DFT results

PET-OMat-S (machine-learned potential) run on FeMnP [P4/nmm, No. 129] finished: shear modulus (VRH average) = 89.77 GPa, VRH Young's modulus = 226.1 GPa, c11 = 288.2 GPa, c12 = 68.60 GPa, c13 = 106.3 GPa, c33 = 270.9 GPa
HSE06@PBE run on K2NbO6Ta [Fm-3m, No. 225] finished: computed direct band gap = 3.610 eV
GW (G0W0 from LDA) run on ordered Ga0.5In0.5N [P3m1, No. 156] finished: computed E_gap = 1.0 eV; vs expt.: Ga0.5In0.5N (alloy, wurtzite, P63mc): band gap 1.75 eV (film, 295 K, optical absorption)
DFT-PBE run on NbO5Ta [Cmcm, No. 63], at p = 2 GPa finished: me* = 0.42 mₑ
DFT-PBEsol run on Cu2GaAlO4 [P-3m1], +2% uniaxial strain along [0001], other dimensions held finished: mean nearest-neighbour (NN) spacing = 1.903 Å, shortest center-to-vertex distance in the O coordination polyhedron = 1.881 Å, maximum first-shell O–neighbour separation r_max = 1.987 Å
vdW-DF run on MgO3Ta [Pm-3m, No. 221] finished: bulk modulus K = 184 GPa
DFT-PBE run on CdCoSeTe [Cm, No. 8] finished: near-Fermi-level density of states (DOS, window half-width ≈ 0.4 eV) = 0.618 states/eV per atom, largest on-site spin moment = 1.690 μB
MACE-MPA-0 (machine-learned potential) run on ordered Mg0.25Zn0.75F2 [Immm, No. 71] finished: shear modulus (VRH average) = 41.16 GPa, VRH Young's modulus = 107.6 GPa, Poisson's ratio (Voigt–Reuss–Hill average) = 0.307, aggregate compressional wave velocity VP = 5.883 km/s, transverse acoustic velocity vT in polycrystalline form = 3.103 km/s, elastic-constant Debye temperature TD = 450.4 K
DFT-PBE run on HfO6Pb2Sn [P4/mmm, No. 123] finished: me* = 0.31 mₑ
DFT-HSE06 run on TiSn2SiO8 [P-1] finished: computed E_gap = 3.6 eV
optB88-vdW run on NiSiTa [F-43m, No. 216] (remark: without LO-TO splitting) finished: highest phonon wavenumber at q = 0 (without LO–TO splitting) = 293 1/cm
PW91 run on rutile molybdenum dioxide, -3% uniaxial strain parallel to [110] finished: net magnetic moment μ = 0.6 μB/atom
DFT-PBE run on Ga3AlP2As2 [I212121] finished: enthalpy of formation = -0.4 eV/atom
rVV10 run on C3Si2 [R3m, No. 160] finished: unit-cell parameter a = 2.817 Å, lattice constant c = 45.17 Å, mass density = 2.959 g/cm^3, mean nearest-neighbour (NN) spacing = 1.747 Å
CHGNet 0.3.0 (machine-learned potential) run on N6Nb5Ta [P-62m, No. 189], biaxial ε∥ = -1.6%, (0001) plane finished: E(ε) − E(0) = 3.319 meV per atom, direction-averaged in-plane stress σip (positive for tension) = -3.469 GPa
MACE-MPA-0 (machine-learned potential) run on Al4Pd4SrZr [P4mm, No. 99] finished: c44 = 25.33 GPa, Poisson's ratio (Voigt–Reuss–Hill average) = 0.387, aggregate compressional wave velocity VP = 4.394 km/s, transverse acoustic velocity vT in polycrystalline form = 1.887 km/s, elastic-constant Debye temperature TD = 239.2 K